Within LDA, the (001) surface of IrPt8 [I4/mmm] (5.8 Å film) is found to have a work function of 5.8 eV.
an intermetallic CaRhZn(010) slab [Pnma] (13.1 Å film) was studied in r²SCAN, where its work function equals 3.4 eV.
Within r²SCAN, the (001) surface of TaNbN [P21/m] (10.8 Å film) is found to have a work function of 3.7 eV.
Within r²SCAN, the (010) surface of Hf3Se4 [C2/m] (8.9 Å film) is found to have a work function of 3.9 eV.
Within r²SCAN, the (11-20) surface of LaPdSi [P63/mmc] (4.2 Å film) is found to have a work function of 3.6 eV.
Within LDA, a nanosheet of TaSe$_{2}$ (tantalum selenide) [Cmce] (3 layers) is found to have a work function of 5.7 eV. Experimentally, TaSe2 (P63/mmc) has a work function of 5.5 eV (film, 4 layers, in-situ ultraviolet photoemission).
Within HSE, an intermetallic LaAg$_{3}$Al(100) slab [I4mm] (6.4 Å film) is found to have a work function of 3.4 eV.
Within LDA, a (10$\bar{1}$0)-oriented film of Hf$_{2}$ZnC (hafnium zinc carbide) (about 8 Å thick (on the ordered crystal's own axes), with In for the outermost Zn) is found to have a work function of 3.8 eV.
Within HSE, an intermetallic WRh$_{2}$(001) slab [I4$_{1}$/amd] (11.5 Å film) is found to have a work function of 5.0 eV.
Within r²SCAN, the (100) surface of TiNb2As [I-4] (10.2 Å film) is found to have a work function of 3.8 eV.
A (100)-oriented film of intermetallic VW (about 8 Å thick, with Ta for the outermost V) was studied in GGA-PBEsol, where its work function equals 4.2 eV.
Within GGA-PBEsol, an intermetallic Rh$_{3}$PtAl$_{4}$(110) slab [P4/mmm] (4.1 Å film) is found to have a work function of 4.9 eV.